First-principles data

We ran r²SCAN+rVV10 on KAg2AcI6 [R-3, no. 148] and found that its mean atomic volume is 43.9 Å^3/atom.
When CoP3 (cobalt triphosphide) [Im-3, no. 204] is calculated with HSE06 with spin–orbit coupling, the electron effective mass mn* (density of states) is 0.73 m₀, the conduction-band effective DOS at 300 K is 1.6e+19 cm^-3, the hole effective mass mh* is 0.17 m₀, the valence band DOS mass is 0.17 m₀ and the effective density of states at the valence band edge at 300 K is 1.7e+18 cm^-3. In the lab, it shows a hole mass of 0.135 m_e (polycrystal, 97.5% dense, 295 K, Seebeck and Hall data).
When ScZrZnAl [P4mm, no. 99] is calculated with r²SCAN, the Sc 3d contribution to N(EF) in states per eV per Sc atom is 0.57, the Zr 4d contribution to N(EF) in states per eV per Zr atom is 0.43, the Zn 3d contribution to N(EF) in states per eV per Zn atom is 0.007 and the Al 3p contribution to N(EF) in states per eV per Al atom is 0.063.
We ran r²SCAN+U on Ba2YFeO6 [Fm-3m, no. 225] and found that its CBM effective mass is 0.60 m₀.
When Ba2Pd2Al [Fdd2] is calculated with r²SCAN (remark: metallic, and in good metals electrons carry most of the heat), the bulk-to-shear modulus ratio is 3.04, the vl is 3.13 km s⁻¹, the shear wave velocity is 1.50 km s⁻¹, the average sound velocity is 1.68 km s⁻¹, the Debye temperature is 166 K and the κ_min is 0.38 W/mK.
When Sc5Mg2Pt2Ag [P4/mbm, no. 127] is calculated with r²SCAN, the colour parameter L* is 77, the a* value is -1, the CIE 1976 b* coordinate is 3 and the C* value in CIELAB color space is 3.
When Y6RhTe2 [P-62m, no. 189] is calculated with r²SCAN+rVV10, the Y 4d contribution to N(EF) in states per eV per Y atom is 0.93, the Rh 4d contribution to N(EF) in states per eV per Rh atom is 0.35, the Te 5s contribution to N(EF) in states per eV per Te atom is 0.009 and the Te 5p contribution to N(EF) in states per eV per Te atom is 0.056.
When Ca3Pt2Ge3 [Cmcm] is calculated with r²SCAN, the interband ε2 at 3 eV is 12 and the interband ε2 at 5 eV is 6.5.
We ran r²SCAN+rVV10 on K2GaCl4F [P4/mmm] and found that its Vzz at the F nucleus is 15.2 ×10²¹ V/m² and its electric field gradient asymmetry η at the fluorine nucleus is 0.00.
When Hf2Ir2Au [P4/mbm, no. 127] is calculated with r²SCAN, the Hf 5d contribution to N(EF) in states per eV per Hf atom is 0.72, the Ir 5d contribution to N(EF) in states per eV per Ir atom is 0.28 and the Au 5d contribution to N(EF) in states per eV per Au atom is 0.059.
We ran HSE06 on CsK2AsS4 [I-42m] and found that its calculated min. direct gap is 3.31 eV and its calculated electronic band gap Eg with SOC included is 3.29 eV.
We ran r²SCAN on BaPt2Cd4 [P4_2/mnm, no. 136] and found that its second-order elastic constant C11 is 102 GPa, its second-order elastic constant C12 is 58.0 GPa, its second-order elastic constant C13 is 65.7 GPa, its second-order elastic constant C33 is 121 GPa, its second-order elastic constant C44 is 29.5 GPa and its second-order elastic constant C66 is 26.7 GPa.
When Au4Zn3 [Im-3m, no. 229] is calculated with r²SCAN, the volume-normalised absorption cross-section of a small spherical particle in water over 400–700 nm is 21 μm²/μm³ and the volume-normalised absorption cross-section of a small spherical particle in water over 700–1350 nm is 1.2 μm²/μm³.
When Rb2AgBrCl6 [I4/mmm, no. 139] is calculated with r²SCAN+rVV10 shifted to the HSE06 gap, the photon energy hν at the 10 per micron onset of direct absorption is 1.01 eV, the optical absorption coefficient for vertical transitions at a wavelength of 589 nm is 42 per μm and the theoretical maximum power conversion efficiency of a 0.5 μm thick solar cell from direct absorption is 23.2 %.
When Na3AgU2Te6 [C2/m, no. 12] is calculated with r²SCAN+rVV10, the electron effective mass mn* (density of states) is 4.9 m₀, the conduction-band effective DOS at 300 K is 2.7e+20 cm^-3, the spacing of the two lowest conduction bands in the spin channel of the CBM is 0.00 eV, the hole effective mass mh* is 6.0 m₀, the valence band DOS mass is 6.8 m₀ and the effective density of states at the valence band edge at 300 K is 4.4e+20 cm^-3.
When BaRu2Al9 [P6/mmm, no. 191] is calculated with r²SCAN, the average volume of barium atoms by Bader partitioning is 28.2 Å3, the average volume of ruthenium atoms by Bader partitioning is 40.4 Å3 and the average volume of aluminum atoms by Bader partitioning is 13.7 Å3.
When Ba4Re2O9(BO3) [Cm, no. 8] is calculated with r²SCAN, the distance to the convex hull is 0.0 meV per atom, the cohesive energy Ec is 5.95 eV/atom, the crystallographic density Dx is 6.81 g/cc and the ΔEf with SOC is -2.602 eV/atom.
We ran r²SCAN+rVV10 on hexagonal tripotassium bismuthide [P6_3/mmc, no. 194] and found that its ΔE(VB1–VB2) is 0.00 eV.
We ran r²SCAN+rVV10 on PdSiSe3 [C2/m] and found that its second-order elastic constant C44 is 20.5 GPa, its second-order elastic constant C55 is 4.5 GPa, its second-order elastic constant C66 is 7.0 GPa, its second-order elastic constant C15 is -0.3 GPa, its second-order elastic constant C25 is -0.4 GPa and its second-order elastic constant C35 is -0.1 GPa.
We ran r²SCAN on MgRhIrZn [F-43m] and found that its real part of the dielectric constant at a wavelength of 633 nm is -4.9 and its imaginary part of the dielectric function at 633 nm is 8.9.
We ran r²SCAN on Y2Pt4AuGe3 [P-4m2] and found that its density of electronic states at εF is 0.56 per eV per atom.
We ran r²SCAN+rVV10 on the 121Sb Mössbauer spectrum of SnSbF5 [Pbcm] and found that its δIS (Sb, rel. to InSb) is -6.66 mm/s, its Sb quadrupole coupling constant is 14.80 mm/s, its Vzz at the Sb nucleus is -33.8 ×10²¹ V/m² and its electric field gradient asymmetry η at the antimony nucleus is 0.04.
When Pd3Ag2Se2 [C2/m, no. 12] is calculated with r²SCAN, the volume-normalised absorption cross-section of a small spherical particle in water over 400–700 nm is 21 μm²/μm³ and the volume-normalised absorption cross-section of a small spherical particle in water over 700–1350 nm is 6.3 μm²/μm³.
We ran r²SCAN on BaIr4In2Sn4 [I-42m, no. 121] and found that its electron effective mass mn* (density of states) is 2.0 m₀, its conduction-band effective DOS at 300 K is 7.2e+19 cm^-3, its energy separation to the next conduction band is 0.00 eV, its hole effective mass mh* is 0.62 m₀, its valence band DOS mass is 2.4 m₀ and its effective density of states at the valence band edge at 300 K is 9.3e+19 cm^-3.
We ran r²SCAN on La3Rh3Sn [Cmcm, no. 63] and found that its density of electronic states at εF is 0.84 per eV per atom.
When Ti3CrIr12 [P4/mmm, no. 123] is calculated with r²SCAN, the mean Bader effective charge QB of Ti is 1.64 e, the mean Bader effective charge QB of Cr is 1.15 e and the mean Bader effective charge QB of Ir is -0.51 e.
We ran r²SCAN+rVV10 on Cs2PdI3Br [Amm2, no. 38] and found that its average volume of cesium atoms by Bader partitioning is 39.1 Å3, its average volume of palladium atoms by Bader partitioning is 26.6 Å3, its average volume of iodine atoms by Bader partitioning is 50.4 Å3 and its average volume of bromine atoms by Bader partitioning is 39.2 Å3.
When Ni9Ga2Ge [P4/mmm, no. 123] is calculated with r²SCAN, the Ni 3d contribution to N(EF) in states per eV per Ni atom is 0.65, the Ga 4s contribution to N(EF) in states per eV per Ga atom is 0.092, the Ga 4p contribution to N(EF) in states per eV per Ga atom is 0.096, the Ge 4s contribution to N(EF) in states per eV per Ge atom is 0.030 and the Ge 4p contribution to N(EF) in states per eV per Ge atom is 0.12.
When Nb3MnRh4 [Pmma, no. 51] is calculated with r²SCAN, the E_f is -0.44 eV/atom.
We ran r²SCAN on Sc5AlSn3 [P6_3/mcm, no. 193] and found that its density of electronic states at εF is 0.86 per eV per atom.
When LiPrO2 [P21/c] is calculated with r²SCAN, the Vzz at the Li nucleus is -0.114 ×10²¹ V/m², the electric field gradient asymmetry η at the lithium nucleus is 0.90, the magnitude of the Li quadrupole coupling constant is 0.111 MHz and the highest nuclear quadrupole resonance frequency of lithium is 0.062 MHz.
We ran r²SCAN on BaAg2Au4 [I4/mmm, no. 139] and found that its Ba 5d contribution to N(EF) in states per eV per Ba atom is 0.45, its Ag 4d contribution to N(EF) in states per eV per Ag atom is 0.077 and its Au 5d contribution to N(EF) in states per eV per Au atom is 0.066.